Simulation summary

Within DFT (r2SCAN), rocksalt CsF in Fm-3m, No. 225 is found to have a cell volume per atom of 27.2 Å^3/atom. Experimentally, CsF (Fm-3m) has a volume of 27.11 Å³/atom (diffraction).
Within GFN1-xTB (tight binding), hexagonal BN is found to have a cell volume per atom of 9.2 Å^3/atom. When BN (P63/mmc) is measured, the volume is 9.04 Å³/atom (diffraction).
Within DFT-PBE, Cs2BaZrS4 in P-3m1, No. 164 (under 1 GPa pressure) is found to have a relative change in volume ΔV/V0 of -3.655 %.
EuAl2GeSn in Pnma, No. 62 was studied in PBE+U, where its cell length a equals 10.21 angstrom, its b-axis lattice constant equals 4.401 angstrom and its length of lattice vector c equals 11.32 angstrom.